compound; space group; theory; remark; result; experiment
olivine Tm2ZnS4; -; MS2; -; "lattice parameter a 13.289 Å; cell length b 7.724 Å; c 6.234 Å"; a = 13.308, b = 7.769, c = 6.285 Å (diffraction, on the paper's own axes)
PtAs2 (platinum diarsenide); Pa-3, cubic; HSE06; -; lattice parameter a 5.980 Å; a = 5.97 Å (cP12)
Bi2Fe4O9; Pbam, orthorhombic; PBE+D3; D3 may have made this false; "lattice parameter a 7.928 Å; cell length b 8.513 Å; c 6.014 Å"; a = 7.976, b = 8.444, c = 6.006 Å (orthorhombic Pbam, 300 K, neutron powder diffraction, on the paper's own axes)
CsBa2SnS4Cl; P21/c, monoclinic; rev-vdW-DF2; -; "lattice parameter a 9.992 Å; cell length b 8.844 Å; c 12.515 Å; lattice angle β 90.83 °"; -
Ag2MoI4O14; C2/c, monoclinic; revTPSS; -; "lattice parameter a 12.512 Å; cell length b 5.666 Å; c 17.452 Å; lattice angle β 99.98 °"; -
L12 FePt3; -; r²SCAN+rVV10; -; lattice parameter a 3.870 Å; a = 3.87 Å
LaVI5O16; P21/c, monoclinic; BLYP; -; "lattice parameter a 7.856 Å; cell length b 18.687 Å; c 13.050 Å; lattice angle β 124.24 °"; -
TmAu2; I4/mmm, tetragonal; MS2; -; "lattice parameter a 3.630 Å; c 8.850 Å"; a = 3.648, c = 8.9 Å (MoSi2 type)
C16 Zr2Ni; I4/mcm; LDA; -; "lattice parameter a 6.368 Å; c 5.076 Å"; a = 6.477, c = 5.241 Å (diffraction)
tetragonal lead tetroxide; -; r²SCAN+D3; -; "lattice parameter a 8.835 Å; c 6.606 Å"; a = 8.815, c = 6.565 Å (minium)
L12 Mn3Ir; Pm-3m, cubic; MS2; -; lattice parameter a 3.671 Å; a = 3.78 Å (L12 (AuCu3 type))
BaIn2O4; P21/c, monoclinic; MS2; -; "lattice parameter a 10.411 Å; cell length b 5.847 Å; c 14.464 Å; lattice angle β 110.04 °"; -
chromium germanium carbide MAX phase; -; optB86b-vdW; -; "lattice parameter a 2.933 Å; c 11.906 Å"; a = 2.961, c = 12.122 Å (Cr2AlC type)
tetragonal BaC2; I4/mmm; PBE; -; "lattice parameter a 4.392 Å; c 7.236 Å"; a = 4.4, c = 7.04 Å (CaC2 type)
CuB2O4 (copper metaborate); I-42d, tetragonal; r²SCAN+D4; -; "lattice parameter a 11.461 Å; c 5.611 Å"; a = 11.484, c = 5.62 Å (tetragonal)
K2ReH9 (potassium nonahydridorhenate(VII)); P-62m, hexagonal; rev-vdW-DF2; -; "lattice parameter a 9.433 Å; c 5.478 Å"; a = 9.585, c = 5.532 Å (powder, synchrotron X-ray diffraction)
KSb; P21/c, monoclinic; r2SCAN; -; "lattice parameter a 7.222 Å; cell length b 6.984 Å; c 13.462 Å; lattice angle β 115.05 °"; a = 7.156, b = 6.917, c = 13.355 Å (diffraction, on the paper's own axes)
tetragonal BiOCl; P4/nmm; PBEsol; -; "lattice parameter a 3.881 Å; c 7.369 Å"; a = 3.9, c = 7.38 Å (bismoclite, X-ray diffraction)
graphite (carbon); P63/mmc, hexagonal; r²SCAN+rVV10; -; "lattice parameter a 2.455 Å; c 6.679 Å"; a = 2.46, c = 6.7 Å (graphite 2H)
lanthanum zirconate pyrochlore; -; vdW-DF2; -; lattice parameter a 11.038 Å; a = 10.807 Å (polycrystal, X-ray diffraction)
Nowotny–Juza LiCdP; -; r²SCAN+rVV10; -; lattice parameter a 6.068 Å; a = 6.087 Å (MgAgAs type)
CdI2-type manganese diiodide; -; revTPSS; it relaxed far from the starting structure; "lattice parameter a 4.116 Å; c 8.662 Å"; a = 4.16, c = 6.82 Å (CdI2 type)
BiCu3S3; P212121, orthorhombic; r²SCAN+D3; -; "lattice parameter a 6.595 Å; cell length b 7.462 Å; c 10.497 Å"; a = 6.706 Å (300 K, powder XRD, on the paper's own axes)
CaZn2; Imma, orthorhombic; rev-vdW-DF2; -; "lattice parameter a 4.540 Å; cell length b 7.285 Å; c 7.505 Å"; a = 4.591, b = 7.337, c = 7.667 Å (on the paper's own axes)